First-principles data

At the PBEsol+D3(BJ) level, tetragonal Al4GaN5 (I-4) shows an average ε∞ of 4.835, a long-wavelength refractive index n∞ averaged over polarisation directions of 2.199 and an extraordinary minus ordinary refractive index of 0.000. At the PET-OMat-S (machine-learned potential) level, cubic TaIn3S4 (I-43m) (remark: without LO-TO splitting) shows an ω_max(Γ) of 411 cm^-1. At the MACE-MPA-0 (machine-learned potential) level, tetragonal BaSr4Te5 (I4/mmm) shows an atomic volume of 39.2 Å³ per atom. At the DFT (r2SCAN) level, TaMo5 (Cmmm) (at 5 GPa) shows an atomic volume of 15.7 Å³ per atom. According to BEEF-vdW, tetragonal MnKSe2 (I-4m2) has an atomic volume of 27.8 Å³ per atom. At the DFT (r2SCAN) level, hexagonal InKSi (P-6m2) (on the lattice of KGaSi) shows a density of states within about 0.2 eV of the Fermi energy of 0.162 states/eV per atom and a Fermi velocity averaged over the Fermi surface of 3.358 10⁵ m/s. According to optPBE-vdW, triclinic GaInAg2SSe3 (P1) has a ΔEf of -0.45 eV per atom. According to HISS, LiSrRhF6 (P312) has a lowest Γ-point phonon frequency excluding acoustic modes (imaginary reported as negative) of 99.16 cm^-1. According to DFT (r2SCAN), AlGa2NAs2 (Imm2) (remark: without LO-TO splitting) has an ω_max(Γ) of 475 cm^-1. According to rVV10, NbOIBr (P1) (remark: doubtful) has a hole effective mass mh* harmonically averaged over directions of 5.192 m0. According to vdW-DF2, TiAl3-type InPd3 (at 7.5 GPa) (remark: without LO-TO splitting) has an ω_max(Γ) of 190 cm^-1. According to DFT-PBEsol, cubic InNi4Nd (F-43m) (on the lattice of NdNi4Cd) has a mean nearest-neighbor separation of 2.590 Å and a mean distance d_avg of the 16 nearest atoms from the In site of 2.919 Å. At the DFT-PBEsol level, CuAg2Ni3O6 (C2/m) shows a calculated energy band gap of 0.00 eV. According to r2SCAN+rVV10, Ta3C2 (R-3m) has a ΔEf of -0.74 eV per atom. According to PET-OMAD-S (machine-learned potential), wurtzite silicon carbide has an atomic volume of 10.4 Å³ per atom. In the lab, it shows a volume of 10.34 Å³/atom (diffraction). At the PBEsol+DMFT level, rhombohedral Ti3Te2Se (R32) shows a calculated energy band gap of 0.00 eV. According to DFT (LDA), rhombohedral Ta5TiC3 (R3) has a density of states within about 0.2 eV of the Fermi energy of 0.543 states/eV per atom. At the DFT (r2SCAN) level, orthorhombic SnCaO2 (Pmmn) shows a calculated lowest direct band-gap energy E_dir of 0.870 eV. At the hybrid DFT (HSE06) level, rhombohedral germanium telluride (+1% biaxial strain in the (0001) plane, other dimensions held) shows a calculated energy band gap of 0.85 eV. In experiments on unstrained GeTe (distorted rock salt, R3m), the band gap is 0.6 eV. At the DFT (r2SCAN) level, tetragonal SnZr2 (I4/mmm) (remark: without LO-TO splitting) shows an ω_max(Γ) of 204 cm^-1. According to hybrid DFT (HSE06), tetragonal Ga2InP3 (I-4m2) has a calculated energy band gap of 2.05 eV. According to MACE-MPA-0 (machine-learned potential), ZrCo2P2 (P-3m1) (+2% uniaxial strain along [11-20]) has an E(ε) − E(0) of 2.711 meV per atom and a σ_uniaxial (tensile > 0) of 3.160 GPa. At the r2SCAN+D4 level, cubic Ag3SO4F (P-43m) shows an atomic volume of 13.7 Å³ per atom. At the PBEsol+DMFT level, Pd2AgGa (I4/mmm) shows a maximum PM-phase persistent d-shell moment of 0.005 Bohr magnetons, a largest equal-time local magnetic moment of any d shell of 0.686 Bohr magnetons and a quasiparticle mass enhancement 1/Z of 1.017. At the HISS level, monoclinic GaAlIn4N6 (Pm) shows a hole effective mass mh* harmonically averaged over directions of 0.424 m0 and an alloy formation enthalpy from the Pm parent compounds In2GaN3 and In2AlN3 of 0.765 meV per atom. According to r2SCAN+D3(BJ), hexagonal YHBr2 (P63/mmc) has a ΔEf of -1.92 eV per atom. At the DFT (LDA) level, cubic InIrZrMg (F-43m) (+1.5% uniaxial strain along [110]) shows an atomic volume of 17.3 Å³ per atom. At the MACE-MPA-0 (machine-learned potential) level, trigonal RuOsCaO6 (P312) shows an incompressibility of 71 GPa. According to hybrid DFT (HSE06), tetragonal Ag2MgSiSe4 (I-42m) (-3% uniaxial strain along [001]) has a calculated energy band gap of 1.82 eV. According to hybrid DFT (HSE06), rhombohedral Tl2FBr (R-3m) has a ρ_calc of 7.204 g/cm^3, a mean nearest-neighbor separation of 2.990 Å, an a-axis lattice constant of 4.340 Å, a c-axis lattice parameter of 21.52 Å and a mean distance d_avg of the 3 nearest atoms from the Tl site of 2.884 Å. At the DFT (r2SCAN) level, trigonal In3NAsSb (P3m1) (+1% uniaxial strain along [1-100]) (remark: doubtful) shows a free-carrier plasma energy averaged over all directions of 1.984 eV and a direction-averaged ρλ of 70.79 10⁻¹⁶ Ω m². According to hybrid DFT (HSE06), monoclinic WScMg2O6 (C2/m) has a density of states within about 0.4 eV of the Fermi energy of 0.207 states/eV per atom and a highest Γ-point phonon frequency of the simulation cell of 800.0 cm^-1.